First-principles data

Crystal; Symmetry; Functional; Remark; Volume [Å³/atom]; experimental value
tetragonal SrMg2Zn2; I4/mmm; PBEsol; -; 23.4; -
tetragonal RhAg3Zn4; P4/mmm; PBEsol; -; 14.6; -
tetragonal BaCdCr2O8; I-4m2; r2SCAN+rVV10; -; 15.1; -
Pd8Bi3P; Cm; PBEsol; -; 17.5; -
Sr2ZnP2; Ibam; PBEsol; -; 24.3; -
tetragonal Cd2HgSTe2; I-4m2; PET-OMat-S (machine-learned potential); -; 32.9; -
BaSb2O6; P-31m; TM; -; 15.8; volume 15.59 Å³/atom (294 K, diffraction)
rhombohedral ordered Sn2.5Si0.5N4; R-3m; HSE06; -; 12.2; -
PbGe3STe3; Cm; r2SCAN; doubtful: it relaxed to a cell whose proportions differ from the given one's by over 8%; 28.3; -
triclinic MgHg2STe2; P1; HISS; -; 30.7; -
Ba3O2; I41md; MACE-MPA-0 (machine-learned potential); -; 38.9; -
Ti2MoIr3Si3; Amm2; PBEsol; -; 14.2; -
monoclinic ScGe2 (scandium digermanide); P21/m; optPBE-vdW; -; 18.9; -
monoclinic In2Ga6As6BiP; Pm; PBEsol; -; 24.7; -
rhombohedral Fe5Co2; R-3m; MACE-MPA-0 (machine-learned potential); -; 11.8; -
AgGaTe2; I-42d; PET-OMat-S (machine-learned potential); -; 31.7; volume 29.51 Å³/atom (diffraction)